Calculated properties

compound & symmetry & system & theory & remark & result & experimental value \\
\hline
Ni17O4(AsO6)2(AsO4)4 & P2/m & - & r²SCAN+U & - & density 5.76 g/cm³; energy above competing phases -7 meV/atom & - \\
HgCd2Se3 & Cc, monoclinic & Hg-on-Cd antisite defect (Hg_Cd) & the study of a defect in DD-RSH-CAM (with r²SCAN+rVV10's lattice and size correction) & - & defect's donor level by DD-RSH-CAM, below the conduction-band bottom 1.25 eV; defect's deepest level by DD-RSH-CAM, from the nearer band edge 0.02 eV & - \\
Zr2Se & P6_3/mmc, hexagonal & - & r²SCAN+rVV10 & - & bulk modulus 115 GPa & - \\
V5Al2C3 & R-3m, rhombohedral & Cl interstitial (Cl_i) & r2SCAN & - & binding energy of one added Cl atom -3.39 eV; volume that one added Cl atom takes up 18.4 Å³; change of the cell's net moment with one Cl atom added 0.00 μB & - \\
Hf2(CN2)N2 & P-3m1, trigonal & anion: N & r²SCAN+rVV10 & - & energy of hydrolysis to NH3 -1.46 eV per H₂O & - \\
Ni4Ir3 & I4/mmm & - & r2SCAN & the magnetic order is undecided & largest atomic moment 0.87 μB; magnetisation 0.00 T; size of the spin polarisation at Fermi level 0.00 %; lead of parallel spins over the best other order -4 meV per magnetic atom & - \\
SrPb2(BO3)2 & P-3, trigonal & - & r²SCAN+rVV10 & - & density 5.54 g/cm³; energy above competing phases 33 meV/atom; cohesive energy 5.73 eV/atom & - \\
Al32O & P-43m, cubic & no spin & r2SCAN & - & density 2.80 g/cm³; states at Fermi level 0.33 per eV per atom & - \\
YSbSe3 & R3m, rhombohedral & - & rev-vdW-DF2 & - & energy of formation -1.1 eV/atom & - \\
Hf6FePb2 & P-62m & - & r2SCAN & the magnetic order is undecided & largest atomic moment 1.49 μB; magnetisation 0.00 T; size of the spin polarisation at Fermi level 0.00 %; lead of parallel spins over the best other order -4 meV per magnetic atom & - \\
TmGaTe2 & R-3m, rhombohedral & - & r²SCAN+rVV10 & 4f moments left out & net moment 0.0 μB/atom & - \\
fct CoPt & - & - & r²SCAN+rVV10 & - & net moment 1.2 μB/atom & net moment 1.2 μB/atom \\
Sc6WO12(0001) surface & R-3, rhombohedral & - & r2SCAN & - & semilocal ionisation energy 7.04 eV; semilocal electron affinity 3.41 eV & - \\
SrBi2Ta2O9 (SBT) & I4/mmm, tetragonal & - & r²SCAN+rVV10 & - & volume 13 Å³/atom & volume 13.85 Å³/atom (diffraction) \\
YScAl(10-12) surface & P6_3/mmc, hexagonal & - & r2SCAN & - & work function 3.5 eV & - \\
AlRuO4 & P2_1/c, monoclinic & - & HSE06 & - & calculated least direct gap 1.84 eV; calculated band gap with spin-orbit coupling 1.76 eV & - \\
rhombohedral BFO & R3c, rhombohedral & - & r²SCAN+U+rVV10 & - & largest atomic moment 3.89 μB; magnetisation 0.00 T; lead of parallel spins over the best other order -218 meV per magnetic atom & ordered moment 3.9 μB (for Fe, give or take 0.2, including the spin that spreads onto neighbouring oxygen, at 5 K, by inelastic neutron scattering, on a single crystal); BiFeO3 (rhombohedral R3c): saturation magnetisation 0.0149 T (film, 298 K, weak ferromagnetism, maximum field 30 kOe, substrate contribution subtracted, magnetic hysteresis loop) \\
Pt5Zn2Si & Pbam & - & r2SCAN & - & bulk modulus 218 GPa & - \\
Ti4SiN3 & P63/mmc & - & r2SCAN & - & volume 11 Å³/atom & - \\
L10 NiPt & P4/mmm, tetragonal & - & r2SCAN & - & energy of formation -0.1 eV/atom & Pt0.5Ni0.5 (alloy, Fm-3m): formation enthalpy -9.264 kJ/mol (298 K, solid solution, from solid Pt and Ni) \\
LaMg2Ni9 & R-3m, rhombohedral & - & r2SCAN & - & bulk modulus 140 GPa & - \\
Ca3Al2Ge2 & Immm, orthorhombic & - & r2SCAN & - & volume 25 Å³/atom & - \\
La5SbTe4(001) surface & I4/mmm, tetragonal & - & r2SCAN & - & adsorption energy of whole H2 in r2SCAN -0.14 eV & - \\
Hg2Sb3Cl & C2/c, monoclinic & - & G0W0@r²SCAN & - & calculated band gap by G0W0 1.11 eV & - \\
Ca5Si3(001) surface & I4/mcm, tetragonal & - & PBEsol & - & surface energy 0.9 J/m2 & - \\
Li24RuNb7O28 & P1, triclinic & - & HSEsol & - & density 4.01 g/cm³; energy above competing phases 111 meV/atom & - \\
KCrO2 & P63/mmc & - & r²SCAN+rVV10 & - & net moment 0.0 μB/atom & - \\
LiAg7Cd4Ge4S16 & P1, triclinic & - & r²SCANh & - & net moment 0.0 μB/atom & - \\
BaSb2O(BO3)2 & P6_3/m, hexagonal & - & r²SCAN+rVV10 & - & shear modulus 18 GPa; Young's modulus 49 GPa & - \\
OsSi2 (osmium disilicide) & Cmce, orthorhombic & - & DD-r²SCANH with spin-orbit coupling & - & calculated band gap 1.4 eV & band gap 1.4 eV (approximate, from intrinsic conduction, high-temperature resistivity) \\
Mg18Zn8MnO27 & R-3m, rhombohedral & - & r2SCAN & - & bulk modulus 174 GPa & - \\
DyPd2P2 & I4/mmm, tetragonal & - & r2SCAN & - & bulk modulus 146 GPa & - \\